DFT results

SnPb3Se2Te2 (Imm2) / r2SCAN / atomic volume 31.9 A^3/atom
Mn2Ag2AlS6 (C2/m) / PBEsol / atomic volume 19.3 A^3/atom
TiPd2Sn (I4/mmm) / r2SCAN+D3(BJ)-ATM / atomic volume 16.3 A^3/atom
Ta2W2VC5 (I4/mmm) / PBEsol / atomic volume 10.3 A^3/atom
MgSO4 (F-43m) / MS1 / atomic volume 19.7 A^3/atom [experiment: MgSO4 (Pnma): volume = 11.39 Å³/atom (300 K, diffraction)]
PdNi5Te3Se5 (Cm) / MACE-MPA-0 (machine-learned potential) / atomic volume 19.9 A^3/atom
AuCu6In2 (C2/m) / PET-OMat-S (machine-learned potential) / atomic volume 14.7 A^3/atom
Ba3Hf3As2P4 (P-1) / HSE06 / atomic volume 25.2 A^3/atom
IrAgAuZn6 (Cm) / r2SCAN / atomic volume 14.5 A^3/atom
Sr4NiPd3Se8 (C2/m) / SevenNet-0 (machine-learned potential) / atomic volume 26.1 A^3/atom
CoPdPt2Se6 (R-3) / vdW-DF-C09 / atomic volume 19.7 A^3/atom
HfPd4Au4 (I4/mmm) / PET-OMat-S (machine-learned potential) / atomic volume 16.8 A^3/atom
Nb3CoSb (P2_1/m) / PET-OMat-S (machine-learned potential) / atomic volume 18.0 A^3/atom
YHfCu4 (P4/mmm) / PBEsol / atomic volume 15.7 A^3/atom
Mo2InGaO8 (Imm2) / PBEsol / atomic volume 11.3 A^3/atom
Fe3Co4Ge2 (P-3m1) / r2SCAN / atomic volume 11.6 A^3/atom